According to DFT-PBEsol, TiSi4C5 [No. 160] has a V/N of 11 Å³/atom.

At the DFT-PBEsol level, Al6AgCo [No. 187] shows a V/N of 16 Å³/atom.

At the DFT-PBEsol level, Au2BiScO4 [P-3m1] (+1.5% biaxial strain in the (0001) plane) shows a V/N of 16 Å³/atom.

At the optB88-vdW level, HfSrO3 [No. 221] (at 20 GPa) shows a V/N of 13 Å³/atom.

According to DFT-PBE, CrAgSSe [No. 160] has a V/N of 20 Å³/atom.

At the DFT-r2SCAN level, ZnMg3S4 [No. 221] ((001)-plane biaxial strain: -2.25%) shows a V/N of 17 Å³/atom.

According to DFT (LDA), α-GeTe [No. 160] has a V/N of 26 Å³/atom. As measured, GeTe (Fm-3m) has a volume of 27.16 Å³/atom (diffraction).

According to DFT-PBEsol, NbYBa2O6 [No. 123] has a V/N of 15 Å³/atom. Measurements on NbYBa2O6 (Fm-3m) find a volume of 14.99 Å³/atom (diffraction).

According to DFT-PBEsol, IrCoRu [No. 107] has a V/N of 13 Å³/atom.

According to DFT-PBEsol, Ga5BP6 [No. 156] has a V/N of 19 Å³/atom.

At the DFT-PBE level, CoTiGe [No. 189] shows a V/N of 14 Å³/atom.

At the PET-OMat-S (machine-learned potential) level, LiBSe2 [No. 8] (at 5 GPa) shows a V/N of 17 Å³/atom.

According to PET-OMat-S+D3(BJ) (machine-learned potential), Zn2SSe [No. 26] has a V/N of 21 Å³/atom.

According to DFT-PBEsol, fcc Ir [Fm-3m] has a V/N of 14 Å³/atom. In the lab, Ir (Fm-3m) shows a volume of 14.15 Å³/atom (diffraction).

According to GFN1-xTB (tight binding), AlIn2P2As [No. 156] (at 2 GPa) has a V/N of 24 Å³/atom.

At the PET-OMat-S (machine-learned potential) level, Al2V3Ti3C4 [No. 156] shows a V/N of 12 Å³/atom.

At the DFT-PBEsol level, wurtzite CuCl [P63mc] (-1.5% biaxial strain in the (0001) plane) shows a V/N of 18 Å³/atom. Experimentally, unstrained CuCl (P63mc) has a volume of 21.25 Å³/atom (diffraction).

At the rigid-ion Morse (force field) level, Mg3Zn5O8 [Pm] (-2% uniaxial strain along [001]) shows a V/N of 12 Å³/atom.

At the PET-OMat-S (machine-learned potential) level, Sn4Ag3Au [No. 12] (remark: doubtful: it relaxed to a cell whose proportions differ from the given one's by over 8%) shows a V/N of 24 Å³/atom.

According to DFT-PBE, HfO2 [P42/nmc] (-1% biaxial strain in the (110) plane) has a V/N of 11 Å³/atom. As measured, unstrained HfO2 (P21/c) has a volume of 11.53 Å³/atom (diffraction).

According to DFT-PBEsol, InScN2 [No. 123] ([100] axis strained uniaxially by -1%) has a V/N of 12 Å³/atom.

At the PET-OMat-S (machine-learned potential) level, V2NiS4 [No. 12] shows a V/N of 15 Å³/atom.

According to WC, Ni2AsBr [P-4m2] (+1.2% uniaxial strain along [100]) has a V/N of 18 Å³/atom.

According to DFT-PBE, Mo4Ti4C5 [No. 8] has a V/N of 12 Å³/atom.